Crystal	Space group	Case	Functional	Remark	Calculated E<sub>g</sub>^dir [eV]	lab value
Sn<sub>2</sub>GeZnO<sub>4</sub>	-	free-standing 2D crystal	HSE06@PBE	-	3.377	-
6H-SiC	P6<sub>3</sub>mc	+0.5% (0001) biaxial strain	DFT (r2SCAN)	-	3.562	unstrained SiC (cubic, F-43m): smallest direct gap = 6.0 eV (300 K)
In3AlP4	P-43m	+1.2% biaxial strain in the (001) plane	GW (G0W0 from PBEsol)	-	1.575	In3AlP4 (alloy, P63mc): band gap = 2.05 eV (nanostructure, 300 K, cathodoluminescence)
YInGa<sub>2</sub>Al<sub>2</sub>P<sub>6</sub>	Cm	-2.4% (010) biaxial strain	GW (G0W0 from PBE)	-	1.882	-
SnPbZr2O6	P4/mmm	-	HSE06@PBE	-	3.112	-
Ca<sub>4</sub>GeBr<sub>4</sub>	P-43m	-	PBE0	-	1.622	-
Y<sub>2</sub>NF<sub>2</sub>Br	P-6m2	-	GLLB-SC	-	5.021	-
ordered Cd<sub>0.25</sub>Hg<sub>0.25</sub>Mg<sub>0.5</sub>Se	Pmm2	-	DFT-PBE	-	0.934	-
Ge<sub>5</sub>Si	P3m1	under 1.5 GPa	GW (G0W0 from PBE)	-	1.073	-
LaF3	Pnma	-	DFT (r2SCAN)	doubtful: the pseudopotential, basis or grid may have caused an error	8.597	LaF3 (P-3c1): band gap = 9.7 eV
rock-salt PbSe	-	(001) in-plane biaxial strain of +2%, no out-of-plane cell relaxation	revTPSS	-	0.485	unstrained PbSe (rocksalt, Fm-3m): smallest direct gap = 0.29 eV (300 K, direct)
Lu2PCl2Br	P2/m	on the lattice of Sc2PCl2Br	hybrid DFT (HSE06)	-	2.158	-
GeBr4	P-43m	+1.5% biaxial strain in the (001) plane	HSE06@PBE	-	3.629	-
ordered Ga<sub>0.375</sub>Al<sub>0.625</sub>As	P3m1	-2.4% (11-20) biaxial strain	rSCAN	-	1.131	-
Y2ScAlN4	I4/mmm	-	HSE03	-	1.322	-
LaScAl2O6	Imm2	+0.5% uniaxial strain along [001]	DFT (r2SCAN)	-	4.141	-
Y<sub>2</sub>O<sub>2</sub>Se	I4/mmm	-	WC	-	2.483	-
NaPb<sub>2</sub>O<sub>6</sub>I	Fm-3m	-	HSE06@PBE	-	4.236	-
ordered ZnS<sub>0.5</sub>Se<sub>0.25</sub>Te<sub>0.25</sub>	Pmm2	(010) in-plane biaxial strain of -3%, no out-of-plane cell relaxation	HSE06@PBE	-	2.218	-
ordered InGa<sub>0.5</sub>Al<sub>0.5</sub>O<sub>3</sub>	Cm	-	HSE06@PBE	-	3.191	-
MgGeN2	P3m1	+3% biaxial strain in the (0001) plane, other dimensions held	PBE0	-	1.721	MgGeN2 (Pna21): band gap = 4.28 eV (film, optical transmittance)
MoSSe	P6<sub>3</sub>mc	(0001) in-plane biaxial strain of +2.25%, no out-of-plane cell relaxation	PBE+D3(BJ)	-	1.380	-
Ag8SnSe6	Pmn21	+5.4% shear strain between [010] and [001]	hybrid DFT (HSE06)	doubtful: the step to a band edge, which was taken from another method's bands, may not hold here	0.734	unstrained Ag8SnSe6 (Pmn21): band gap = 0.8 eV (powder, optical absorption)
CdZrO<sub>2</sub>Br<sub>2</sub>	P4mm	under 1 GPa	r2SCAN+rVV10	-	2.059	-
ordered In<sub>0.5</sub>Sc<sub>0.5</sub>N	P3m1	-2% strain applied along the [1-100] axis	DFT-PBEsol	-	1.370	-
LiNa<sub>2</sub>CuSe<sub>2</sub>	P-6m2	-	PBEsol0	-	2.154	-
ZrSnSSe<sub>3</sub>	P3m1	-2.4% (0001) biaxial strain	DFT-PBEsol	-	0.855	-
Ba<sub>2</sub>Hf<sub>2</sub>N<sub>3</sub>H<sub>3</sub>	P-4m2	using the Ba<sub>2</sub>Hf<sub>2</sub>N<sub>3</sub>F<sub>3</sub> cell parameters	HSE06@PBE	-	2.915	-
beta-Ga<sub>2</sub>O<sub>3</sub>	-	+3% strain applied along the [100] axis	HSE06@PBE	-	3.892	unstrained Ga2O3 (β, C2/m): smallest direct gap = 4.9 eV (ARPES)
4H-GeC	-	-2% (0001) biaxial strain	GW (G0W0 from PBE)	-	4.428	-
ilmenite-type MgGeO<sub>3</sub>	R-3	-	DFT-PBE	-	4.419	MgGeO3 (Pbca): optical gap = 5.68 eV (polycrystal, 295 K, diffuse reflectance)
GaAl<sub>2</sub>N<sub>3</sub>	P3m1	+1% (11-20) biaxial strain	HSE06@PBE	-	4.135	GaAl2N3 (alloy, P63mc): band gap = 4.87 eV (film, optical transmittance and reflectance)